Within DFT-r2SCAN, SrPbTi2O6 in Fm-3m (remark: doubtful) is found to have a directional harmonic mean hole mass ⟨1/mh*⟩⁻¹ of 1.019 m0.

Experiment gives Cu2S (phase not stated) a Debye temperature of 145 K. Within PBEsol+U, Cu2S in Cmcm is found to have a ΘD (elastic) of 257.2 K.

zirconium titanate (ZrTiO4) in P21/m, #11 was studied in DFT-PBE, where its atomic volume equals 11.2 A^3/atom.

Within DFT-PBEsol, Ti2ZrHfGe4Si4 in C2, #5 (uniaxial strain ∥ [100]: -2.4%) is found to have a density of states N(E) averaged over approximately EF ± 0.4 eV of 0.325 states/eV per atom, an energy difference ΔE with respect to the unstrained lattice of 10.33 meV/atom and a uniaxial stress σ (positive in tension) of -8.841 GPa.

SiC in Cm was studied in DFT-r2SCAN, where its density of states N(E) averaged over approximately EF ± 0.2 eV equals 0.154 states/eV per atom.

Within PET-OMat-S (machine-learned potential), AlGaSb2 in R3m, #160 is found to have a bulk modulus of 48 GPa.

Experimentally, unstrained HfTiO4 (Pbcn) has a density of 7.21 g/cm³. HfTiO4 in P4/nbm (-2.4% biaxial strain in the (001) plane) was studied in DFT-PBEsol, where its lattice parameter a equals 4.907 Å, its unit cell dimension c equals 4.921 Å, its ρ equals 8.139 g/cm3, its mean nearest-neighbour distance equals 1.909 Å, its minimum first-shell distance around Ti equals 1.863 Å and its maximum first-shell bond length around titanium equals 1.863 Å.

Measurements on MgO (Fm-3m) at ambient pressure find a volume of 9.33 Å³/atom (diffraction). Within PET-OMat-S (machine-learned potential), rock-salt magnesium oxide (P = 4.5 GPa) is found to have an atomic volume of 9.4 A^3/atom.

Within DFT (LDA), CuIrTi2 in P21/m, #11 is found to have a ρ of 10.43 g/cm3, a mean nearest-neighbour distance of 2.517 Å, a lattice parameter a of 6.374 Å, a length of lattice vector b of 3.009 Å, a unit cell dimension c of 6.633 Å and an angle between the a and c axes of the conventional cell of 118.3 deg.

Within r2SCAN+D3(BJ), Hf2TiS3Se3 in Cm (-0.75% biaxial strain in the (001) plane) is found to have a lattice parameter a of 18.67 Å, a length of lattice vector b of 3.593 Å, a unit cell dimension c of 6.013 Å, a ρ of 6.077 g/cm3, a mean nearest-neighbour distance of 2.517 Å and a minimum first-shell distance around Hf of 2.515 Å.

Ge5Se2Te3 in R-3m, #166 (P = 1 GPa) was studied in DFT-PBEsol, where its atomic volume equals 23.6 A^3/atom.

body-centered cubic vanadium (P = 3 GPa) was studied in DFT-r2SCAN, where its density of states N(E) averaged over approximately EF ± 0.2 eV equals 1.632 states/eV per atom and its average band velocity magnitude at EF equals 4.209 10⁵ m/s.

Bi4PbSrO8 in Amm2, #38 was studied in DFT-r2SCAN (remark: doubtful: it includes the strain energy of another functional's geometry), where its enthalpy of formation equals -1.41 eV atom⁻¹.

Within HSE03, TiHfY2O7 in Cm, #8 (-2% (010) biaxial strain) is found to have a calculated minimum direct band gap of 5.705 eV.

Within DFT-PBEsol, Sr2H2ClBr in P4mm, #99 (P = 12 GPa) (remark: without LO-TO splitting) is found to have an ω_max(Γ) of 1100 cm-1.

Within DFT-PBEsol, ZnHgMgTe3 in Cm, #8 (cell parameters taken from CdHgZnTe3) is found to have a calculated energy gap of 0.75 eV.

MoLi5NAs2 in P4/mmm, #123 was studied in MACE-MPA-0 (machine-learned potential), where its GH equals 36.22 GPa, its E_VRH equals 90.80 GPa, its stiffness matrix element C11 equals 85.73 GPa, its stiffness matrix element C12 equals 34.81 GPa, its stiffness matrix element C13 equals 34.53 GPa and its stiffness matrix element C33 equals 212.9 GPa.

Within DFT (LDA), zinc chloride (ZnCl2) in R-3m, #166 is found to have a stiffness matrix element C33 of 26.46 GPa, a stiffness matrix element C44 of 5.85 GPa and a Poisson's ratio νH in the Hill approximation of 0.289.

Experiment gives KNbO3 (perovskite, Amm2) a = 4.007 Å (on the paper's own axes). Experiment gives unstrained KNbO3 (orthorhombic, Amm2) a density of 4.617 g/cm³. orthorhombic perovskite potassium niobate (uniaxial strain ∥ [100]: +1%) was studied in DFT-PBE, where its lattice parameter a equals 4.024 Å, its length of lattice vector b equals 5.767 Å, its unit cell dimension c equals 5.798 Å, its ρ equals 4.443 g/cm3, its mean nearest-neighbour distance equals 2.084 Å and its minimum first-shell distance around O equals 1.875 Å.

Experimentally, GaN (P63mc) at ambient pressure has a band gap of 3.3 eV (0 K, direct). wurtzite gallium nitride in P63mc, #186 (P = 4 GPa) was studied in HSE06@PBE, where its calculated energy gap equals 3.37 eV.

Within DFT-HSE06, a free-standing 2D crystal of GeSSe (remark: doubtful) is found to have a conduction band minimum below the vacuum level of 5.72 eV.

Within DFT-r2SCAN, iron selenide (FeSe) in Cmme, #67 ((001) biaxial strain, ε∥ = +1.5%, ε⊥ = 0) is found to have a magnetic moment per atom of 0.00 Bohr magnetons per atom.

SnSiO4 in Cmmm, #65 ((010) biaxial strain, ε∥ = +2.4%, ε⊥ = 0) was studied in GW (G0W0 from PBE), where its calculated minimum direct band gap equals 3.342 eV.

Within DFT-PBE, a free-standing 2D crystal of MoWS2Se2 (in-plane εxx = εyy = +0.75%) is found to have a calculated energy gap of 1.42 eV.